- NiAs-type manganese monoantimonide: G₀W₀@PBEsol excited-electron lifetime at 2 eV from one-shot GW on top of PBEsol 2.3 fs, PBEsol+G₀W₀ inelastic mean free path (IMFP) of 2 eV electrons 1.1 nm, PBEsol+G₀W₀ inelastic mean free path (IMFP) of 5 eV electrons 1.1 nm, hole lifetime at 2 eV (G0W0 on PBEsol) 4.9 fs, hole inelastic mean free path at 2 eV (G0W0 on top of PBEsol) 1.3 nm, PBEsol-based G₀W₀ electron inelastic mean free path ratio (majority over minority spin) at 2 eV 7.3
- La3AlC3 (Pmma): r2SCAN energy width of the hyperbolic regime 0.00 eV, C* (CIE L*C*h) 8, perceptual lightness L* 70, red–green coordinate a* 4, yellowness (b*) 7, smallest eigenvalue of the plasma frequency tensor 1.79 eV
- Sc2CSb(10-12) surface (P63/mmc, no. 194): r2SCAN γ_surf 1.20 J m⁻²
- CdBaAsF(102) surface (P4/nmm, no. 129): r2SCAN+rVV10 γ_surf 0.63 J m⁻²
- HfSn2 (P6222): r2SCAN shear elastic modulus 62 GPa, modulus of elasticity in tension 155 GPa
- MgHfO3 (R-3): r2SCAN, of the electrons alone, at long wavelengths birefringence Δn 0.136, refr. index 1.926
- YBa2As3 (C2/m, no. 12): r2SCAN calculated VBM–CBM gap 0.00 eV
- GdNa2KBr6 (R3, no. 146): r2SCAN+rVV10 theoretical density 3.70 g cm⁻³, E_hull (compound itself excluded from the hull) 33 meV/atom, cohesive energy 3.59 eV/atom
- KCo2N2 (I4/mcm), start: r²SCAN: G₀W₀@r2SCAN G0W0 electron lifetime at 2 eV 4.3 fs, mean free path for inelastic scattering of 2 eV electrons at the G0W0 level 1.2 nm, inelastic lifetime τ of 2 eV holes in the G0W0 approximation 2.1 fs, hole λ_inel (2 eV, G₀W₀) 0.5 nm, mean free path for inelastic scattering of 5 eV electrons at the G0W0 level 1.1 nm
- MgSb2O6 (P42/mnm): HSE06 calculated direct band gap 3.20 eV, calculated electronic band gap Eg with SOC included 3.21 eV; vs lab value: optical gap = 4.3 eV (powder, optical), optical gap = 4.05 eV (the middle of three measurements from 3.86 to 4.3 eV, at an unstated temperature)
- Al5Pd2Ba (Immm, no. 71): Meep, on r2SCAN photomask dense-line image contrast 94.0 %, two-pitch best-focus delta of the mask 13.0 nm
- Cs3SCl (Pnma): r2SCAN average volume per atom 48.0 Å3/atom
- CsCl-type HgMg: r2SCAN average volume per atom 20.4 Å3/atom; vs lab value: volume = 20.35 Å³/atom (diffraction)
- CuBe2GaTe4 (I-42m): r2SCAN net spin moment 0.00 μB/atom
- Al2InP3 (Cmc21, no. 36): r2SCAN formation energy per atom -0.62 eV/atom
- beta-Si3N4 (P63/m): HSE06 (remark: without LO-TO splitting) maximum zone-center phonon frequency (no LO-TO splitting) 1077 cm-1; vs lab value: highest zone-centre phonon = 1047 cm⁻¹ (Raman)
- Bi2SrO6 (P-31m, no. 162): r2SCAN electronic part of the relative permittivity at the r²SCAN level 4.06
- L21 AlTaNi2: r2SCAN ρ(300 K) for 8 nm × 8 nm wire from r2SCAN 72.6 μΩ cm
- Pt2Te3 (R-3m, no. 166): LDA bulk modulus B 79 GPa
- galenobismutite (Bi2PbS4), pair: Bi Pb: PET-MAD scaled to r2SCAN, in a cluster expansion on structures that the potential relaxed and DFT didn't order–disorder Tc (MLIP cluster expansion, rescaled to DFT) 930 K, antisite fraction at 1000 K (MLIP cluster expansion scaled to DFT) 29.2 %, ordering energy ΔE_ord (CE of a machine-learned interatomic potential, with scaling to DFT) 23 meV/atom
- Tl2AlF5 (P4/mmm), gap: HSE06, wavelength: 589, thickness: 500: r2SCAN with spin-orbit coupling, by independent particles and with the shift to HSE06's gap, at long wavelengths n(0) (IPA, with SOC) 1.70, long-wavelength birefringence in the independent-particle approximation with spin-orbit coupling 0.046
- Ni3TeO6 (R3): r2SCAN+U theoretical density 6.36 g cm⁻³, E_hull (compound itself excluded from the hull) -39 meV/atom
- lithium aluminum ditelluride (I-42d, no. 122): B3LYP net spin moment 0.00 μB/atom
- Zr4CN(310) surface (I41md, no. 109): r2SCAN γ_surf 1.99 J m⁻²
- OsMg2Y3 (Cmmm, no. 65): r2SCAN bulk modulus B 57 GPa
- chalcopyrite CuBS2, temperature: 600, bands: hse06, doping: 21: Boltzmann transport with scattering in proportion to the density of states (r2SCAN's bands fitted to HSE06's, with spin-orbit coupling) Seebeck coefficient at 600 K and an electron concentration of 10²¹ cm⁻³ with a scattering rate proportional to the density of states -23 μV/K, p-type Seebeck coefficient S (p = 10²¹ cm⁻³, T = 600 K, τ⁻¹ ∝ DOS) 36 μV/K
- Nb2Zr2C3 (R-3m, no. 166), spin-orbit: if heavy: r2SCAN logarithmic average phonon frequency ω_log in r2SCAN, including any spin-orbit correction 34.8 meV, electron–phonon coupling constant times mean square phonon energy (r2SCAN, including any spin–orbit correction) 702 meV², pair-breaking current density in the absence of defects 0.00 MA/cm²
- 1T-TiTe2 (P-3m1): vdW-DF3-opt2 formation energy per atom -0.71 eV/atom; vs lab value: formation enthalpy = -50.9 kcal/mol
- FeMnY2O6 (P21/c, no. 14), double counting: following, kelvin: 600: PBEsol+DMFT at 600 K magnetic-ion character at the poorer band edge in DMFT, set to 0 if gapless or if a wide band determines the gap 48 %
- Mo5CaO8 (P21/c, no. 14), gap: HSE06, wavelength: 633, pitch: 285, height: 316: an index that was given by hand (remark: with an index that was given by hand) efficiency η of a metalens zone (λ = 633 nm) 30.6 %, film RI at 633 nm 3.00, film k at 633 nm 0.20
- BaCu2Ga (R-3m): r2SCAN Allen-Dynes logarithmic average frequency ωln calculated with the r2SCAN functional 8.5 meV, r2SCAN London penetration depth λL in the clean limit 47 nm, ξ0 (clean limit, r2SCAN) 750 nm, λ⟨ω²⟩ (r2SCAN) 63 meV²
- Co9Lu2Ca(01-15) surface (R-3m, no. 166): r2SCAN γ_surf 1.88 J m⁻²